Calculated properties

[PBE] LiFeHfO4 (I-4m2): mean atomic volume = 11.6 Å³/atom
[PBEsol] Ru2RhNi (Pmmm): formation enthalpy = 0.12 eV per atom
[PET-OMat-S (machine-learned potential)] Cd2OTe (P3m1), at 1 GPa: mean atomic volume = 24.9 Å³/atom
[r²SCAN] In2AlP3 (P3m1), on the lattice of In2AlAs3 (remark: without LO-TO splitting): highest-frequency Γ mode without LO–TO splitting = 385 cm⁻¹
[PBEsol] lutetium pyrosilicate (P2_1/m): static k value = 10.0
[PBEsol] In2Ga2AlAs5 (Imm2): lattice parameter a = 4.122 Å, lattice parameter b = 4.127 Å, c = 29.21 Å, crystal density = 5.150 g/cm3, mean nearest-neighbor separation = 2.500 Å, shortest As–X distance (X in the first shell) = 2.469 Å
[LDA] titanium dioxide, nanosheet: lowest optical-branch frequency at the BZ center (negative for an imaginary mode) = 204.4 cm⁻¹
[PBEsol] BaCd2P2 (P-3m1), +1% biaxial strain in the (11-20) plane, other dimensions held: calculated minimum direct band gap = 0.512 eV; vs expt.: unstrained BaCd2P2 (P-3m1): band gap = 1.46 eV (powder, photoluminescence)
[PBEsol] Y2Ru3Ni (R-3m), +2% biaxial strain in the (11-20) plane: DOS within ~0.2 eV of E_F = 0.778 states/eV per atom, E_strain = 8.168 meV/atom, avg. in-plane stress (+ = tension) = 3.877 GPa
[r2SCAN+rVV10] HfTi4Se10 (P-3m1), at 6 GPa: DOS within ~0.4 eV of E_F = 0.243 states/eV per atom
[PBE] InAlN2 (I-42d): energy relative to the Cm phase = -44.23 meV/atom
[PBEsol] SiWO5 (I4mm): crystal density = 4.673 g/cm3, mean nearest-neighbor separation = 1.718 Å, lattice parameter a = 4.923 Å, c = 8.560 Å, average distance from the Si site to its 5 nearest neighbors = 1.707 Å
[r²SCAN] Cs4BaBr6 (R-3c), +3.6% uniaxial strain along [11-20], other dimensions held (remark: doubtful): hole effective mass (harmonic mean over directions) = 2.378 m_0
[GW (G₀W₀@PBE)] w-boron nitride, -1.2% biaxial strain in the (0001) plane: calculated band-gap energy = 6.64 eV; vs expt.: unstrained BN (hexagonal, P63/mmc): band gap = 6.4 eV (approximate)
[PBEsol] GeSi2O6 (C222), -0.8% uniaxial strain along [001] (remark: doubtful): shortest Ge–X distance (X in the first shell) = 1.748 Å, longest Ge bond length in the first coordination shell = 1.748 Å
[HSEsol] Hf2ZrTiO8 (Cmmm), -2.4% biaxial strain in the (010) plane: calculated band-gap energy = 4.34 eV
[MACE-MPA-0 (machine-learned potential)] TaOS (Cmmm): mean atomic volume = 15.5 Å³/atom
[r²SCAN] B6P5N (Cm), +1.5% shear strain between [100] and [010]: mean nearest-neighbor separation = 1.800 Å, shortest B–X distance (X in the first shell) = 1.638 Å, longest B bond length in the first coordination shell = 1.926 Å
[HSE06@PBE] InGa2AlO6 (R3), +1.5% uniaxial strain along [0001]: calculated minimum direct band gap = 4.349 eV
[MACE-MPA-0 (machine-learned potential)] Sr2TiFeO6 (Fm-3m): longitudinal wave velocity of the polycrystalline aggregate = 6.580 km s⁻¹, S-wave velocity of the polycrystalline material = 3.634 km s⁻¹, Debye temperature from elastic constants = 520.8 K
[PET-OMAD-S (machine-learned potential)] BaCd2Sb2 (P-3m1): elastic tensor component C44 = 7.19 GPa, Poisson's ratio ν_H in the Hill approximation = 0.350, longitudinal wave velocity of the polycrystalline aggregate = 2.993 km s⁻¹, S-wave velocity of the polycrystalline material = 1.437 km s⁻¹, Debye temperature from elastic constants = 152.5 K
[PBE] GaAlP2 (R3m), -4.5% biaxial strain in the (0001) plane, other dimensions held: E_strain = 53.24 meV/atom, avg. in-plane stress (+ = tension) = -9.848 GPa
[rVV10] GeSb2STe3, nanosheet, +1.6% uniaxial strain along a shortest lattice vector (remark: doubtful): electron affinity χ = 4.42 eV
[PBEsol] rhodium: mean atomic volume = 13.5 Å³/atom; vs expt.: volume = 13.75 Å³/atom (diffraction)
[PBEsol] Al2TeSe, nanosheet: lowest optical-branch frequency at the BZ center (negative for an imaginary mode) = 50.92 cm⁻¹
[PET-OMat-S (machine-learned potential)] FeCo2NiB2 (Cm): incompressibility = 254 GPa
[WC] CuCd2GaS4 (Cm), on the lattice of CuCd2GaSe4: DOS within ~0.2 eV of E_F = 0.025 states/eV per atom
[LDA] cubic LaAlO3 (Pm-3m), +2.25% biaxial strain in the (001) plane, other dimensions held: mean nearest-neighbor separation = 2.052 Å, shortest La–X distance (X in the first shell) = 2.679 Å, longest La bond length in the first coordination shell = 2.709 Å
[PBE+D3(BJ)] HgNSe3 (C2/m): average distance from the Hg site to its 6 nearest neighbors = 2.899 Å
[PBE] cubic perovskite lead titanate: formation enthalpy = -2.30 eV per atom; vs expt.: PbTiO3 (P4mm): formation enthalpy = -1194 kJ/mol (298 K, Kubaschewski's thermochemical tables)
[MACE-MPA-0 (machine-learned potential)] Nb2CSb (P6_3/mmc), on the lattice of Nb2CAs: lowest optical-branch frequency at the BZ center (negative for an imaginary mode) = 107.0 cm⁻¹
[LDA] CuSe, sheet: DOS within ~0.2 eV of E_F = 0.738 states/eV per atom